MnO in Cm, monoclinic, P = 4 GPa
functional: HSE06
maximum local spin moment: 4.429 Bohr magnetons
lab value: MnO (Fm-3m) at ambient pressure: ordered moment 5 μB (for Mn, neutron diffraction)

Cu2YMnSe4 in I-42m, tetragonal
functional: HSE06
maximum local spin moment: 4.245 Bohr magnetons

LiFeI4 in P2/m, monoclinic, ferromagnetically ordered
functional: HSE03
maximum local spin moment: 3.889 Bohr magnetons

CrGa in Fd-3m, cubic, at the lattice parameters of CrAl
functional: LDA
maximum local spin moment: 1.582 Bohr magnetons

La3TiAl2O9 in P-3m1, at 6 GPa
functional: HSE06
maximum local spin moment: 0.810 Bohr magnetons

HgIrF6 in R-3, rhombohedral
functional: LDA
remark: doubtful: the smearing may have much effect on the result
maximum local spin moment: 0.504 Bohr magnetons

LiMnIrO6 in P-31m, trigonal
functional: r²SCAN
maximum local spin moment: 2.660 Bohr magnetons
total energy with respect to the P312-ordered phase: 85.61 meV/atom

CaNiAl3O7 in Cmme, orthorhombic
functional: PBE+U
maximum local spin moment: 2.140 Bohr magnetons

BaMoV2O8 in P-3m1
functional: r²SCAN
maximum local spin moment: 1.387 Bohr magnetons

HfVSnS6 in Cm, monoclinic
functional: rev-vdW-DF2
maximum local spin moment: 0.960 Bohr magnetons

Rb3MnCl5 in I4/mcm, tetragonal, at the lattice parameters of Cs3MnCl5
functional: PBEsol
maximum local spin moment: 4.231 Bohr magnetons

SrFeBi2O6 in R3, +2% uniaxial strain along [0001]
functional: PBEsol
maximum local spin moment: 3.752 Bohr magnetons
strain energy: 1.246 meV/atom
σ (uniaxial, tension positive): 1.519 GPa

Cs5CoSeO2 in P4/mmm
functional: MS1
maximum local spin moment: 1.779 Bohr magnetons

Gd2CN2O2 in P-3m1
functional: revPBE0
maximum local spin moment: 6.840 Bohr magnetons

Co4Si in I4/m, tetragonal, two-up, one-down spin sequence
functional: LDA
maximum local spin moment: 0.008 Bohr magnetons

BaVS3 in Pm-3m
functional: rev-vdW-DF2
remark: doubtful
maximum local spin moment: 0.278 Bohr magnetons

MgLa2VO6 in R-3, rhombohedral
functional: r²SCAN
maximum local spin moment: 0.941 Bohr magnetons

NiWO4 in P2/c
functional: WC
maximum local spin moment: 1.548 Bohr magnetons
lab value: ordered moment 2.25 μB (for Ni, by neutron diffraction, on a single crystal)

Ni2Mo3O8 in P63mc, +2% biaxial strain in the (0001) plane, other dimensions held
functional: HSE06
remark: doubtful: a label or description may not fit the structure that was computed
maximum local spin moment: 1.734 Bohr magnetons
lab value: unstrained Ni2Mo3O8 (hexagonal, polar honeycomb M2Mo3O8 type, P63mc): ordered moment 1.1 μB (single crystal, for Ni, 2 K, single-crystal neutron diffraction)

Sr8RuPtO12 in R-3, rhombohedral
functional: PBEsol
maximum local spin moment: 1.354 Bohr magnetons

TaOsAgO6 in P312, trigonal
functional: HSE06
maximum local spin moment: 1.752 Bohr magnetons

Rb2MnBr4 in I4/mmm, tetragonal
functional: rSCAN
remark: not the ground state
maximum local spin moment: 4.508 Bohr magnetons

LaMnO3 in Pm-3m, cubic
functional: HSE06
maximum local spin moment: 3.848 Bohr magnetons
lab value: LaMnO3 (perovskite, Pnma): ordered moment 3.9 μB (for Mn)

low-temperature orthorhombic La2NiO4
functional: HSE06
remark: doubtful: the run may have ended in a false, metastable or unconverged electronic or spin state
maximum local spin moment: 0.491 Bohr magnetons
lab value: ordered moment 1.7 μB (for Ni, roughly, by neutron diffraction)